First-principles data

Task: estimate the PBEsol result for neutral antisite Ta on the Ni sublattice in Ni2Ta3Si in Fd-3m (24-atom host supercell).
Answer: mean outward displacement of first-shell atoms from the defect site 0.064 Å and displacement d_max of the most displaced host atom 0.126 Å

Task: estimate the PBE result for the (100) surface of In3Ga2As5 in I-4m2 (8.5 Å film).
Answer: calculated minimum vertical band gap 0.788 eV

Q: What does LDA give for LiInO(110) surface in P4/mmm (4.1 Å thin film)?
A: The workfunction is 4.1 eV.

Task: estimate the SevenNet-0 (machine-learned potential) result for HgCd4MgSeS5 in Cm.
Answer: bulk modulus B_0 49 GPa

Task: estimate the PBEsol result for P at the O position (next to 4 Zn) in ZnCdO2 in P3m1 (substituted fraction x = 1/16).
Answer: energy of substitution 4.1 eV

Q: What does LDA give for Hf4CN(010) surface in Cmmm (7.6 Å thin film)?
A: The workfunction is 3.0 eV.

Task: estimate the r2SCAN result for chalcopyrite GaCuTe2(110) surface in I-42d (8.5 Å thin film).
Answer: nearest-neighbor distance averaged over all atoms 2.549 Å, slab thickness d between the centres of the outermost atoms 7.022 Å and separation of the closest pair of atoms 2.493 Å

Q: What does PBE give for a neutral vacancy on the O sublattice (site 2 of 4) in Ru3WO8 in P2/m (pure-element reservoirs, 24-atom supercell)?
A: The energy of formation is 3.5 eV.

Task: estimate the PBEsol result for a neutral V vacancy in VTa2NbC4 in Pmm2 (32-atom cell, from the pure elements).
Answer: energy of formation 4.4 eV

Q: What does WC give for Ga2Li2SO3 in Pc?
A: The m_e* is 0.36 m₀.

Q: What does r2SCAN give for Ge at the Si position (site 3 of 4) in Pt3ZrSi4 in Pm (substituted fraction x = 1/16)?
A: The DOS within ~0.4 eV of E_F is 0.420 states/eV per atom.

Q: What does PET-OMat-S+D3(BJ) (machine-learned potential) give for In2ScYN4 in Pmm2?
A: The Hill shear modulus is 96.80 GPa, the isotropic Young's modulus in the Voigt–Reuss–Hill (VRH) scheme is 244.1 GPa, the Poisson's ratio (Hill) is 0.261, the longitudinal acoustic velocity (polycrystalline average) is 6.625 km s⁻¹, the isotropic aggregate V_S is 3.767 km s⁻¹ and the Debye temperature from elastic wave velocities is 533.4 K.

Task: estimate the PET-OMat-S (machine-learned potential) result for GaIn2P3 in I-4m2.
Answer: volume 24 Å³/atom

Task: estimate the PBE result for C54 TiSi2(001) surface (10.6 Å thin film).
Answer: workfunction 3.7 eV
In experiments on TiSi2 (Fddd), the work function is 3.95 eV.

Q: What does r2SCAN+D3(BJ) give for Ga2SSe in P-6m2?
A: The C44 is 9.15 GPa and the Poisson's ratio (Hill) is 0.242.

Task: estimate the LDA result for Sb at the Sn position (next to 6 As) in Sn4As3P in Pm-3m (substituted fraction x = 1/16).
Answer: energy of substitution 0.2 eV

Q: What does r2SCAN give for MoTaV2C4(010) surface in C2/m (4.5 Å thin film)?
A: The E_surf is 3.2 J/m2.

Task: estimate the PBE result for a (001)-oriented film of Cu4Pt (t_film ≈ 13 Å, surface ∥ parent {110}_cubic, outermost Cu → Au).
Answer: calculated E_gap 0.0 eV

Task: estimate the revPBE result for Fe in Fm-3m (remark: doubtful).
Answer: volume 10 Å³/atom
Experimentally, Fe (Im-3m) has a volume of 11.64 Å³/atom (10 K, diffraction).

Q: What does MACE-MPA-0+D3(BJ) (machine-learned potential) give for Ga at the In position (site 3 of 3) in AlInN2 in P3m1 (substituted fraction x = 1/9)?
A: The energy of substitution is -1.5 eV.

Q: What does PBE give for Ga substituting for In (site 4 of 6) in In6N5P in Cm (1 in 18)?
A: The a is 13.55 Å, the cell length b is 3.631 Å, the c is 8.706 Å, the doped-site bond distance d_avg, averaged over the 4 nearest neighbours is 2.106 Å and the volumetric strain based on volume per atom is -1.486 %.

Task: estimate the PBEsol result for AgAu5 in C2/m.
Answer: DOS within ~0.2 eV of E_F 0.274 states/eV per atom

Q: What does PET-MAD-S 1.6 (machine-learned potential) give for Pd2GeSi(110) surface in P4/mmm (6.5 Å thin film)?
A: The E_surf is 0.9 J/m2.

Q: What does PBEsol give for NbTaLiKO6 in F-43m (remark: doubtful: the cell and its end members may not have kept one structure)?
A: The mixing enthalpy with respect to Fm-3m K2TaNbO6 and Fm-3m Li2TaNbO6 is 3.464 meV per atom.

Q: What does HSE06 give for PtPd3As8 in R-3?
A: The calculated E_gap is 0.0 eV.

Q: What does PET-OMat-S (machine-learned potential) give for costibite CoSbS(100) surface (7.2 Å thin film)?
A: The E_surf is 0.9 J/m2.

Q: What does PBEsol give for Li2GeSeS2 in Cc?
A: The m_e* is 0.46 m₀.

Q: What does r2SCAN give for A15 V3Ga in Pm-3n (remark: doubtful)?
A: The DOS within ~0.4 eV of E_F is 1.182 states/eV per atom and the spin polarization P close to the Fermi level is -22.65 %.

Q: What does PBE give for In2Au(110) surface in Fm-3m (7.1 Å thin film)?
A: The DOS within ~0.2 eV of E_F is 0.426 states/eV per atom.

Task: estimate the LDA result for the (10-10) surface of H4NF in P63mc (3.8 Å film).
Answer: EA 1.2 eV

Q: What does PBEsol give for AgCeSb2(100) surface in P4/nmm (4.4 Å thin film)?
A: The magnetic moment is 0.2 μ_B/atom.

Task: estimate the PBE result for a sheet of Ga2TeS.
Answer: a 3.898 Å, nearest-neighbor distance averaged over all atoms 2.504 Å, geometric thickness (center to center of the outermost atoms) 4.822 Å and mean separation ⟨d⟩ between sulfur and its 3 closest neighbors 2.450 Å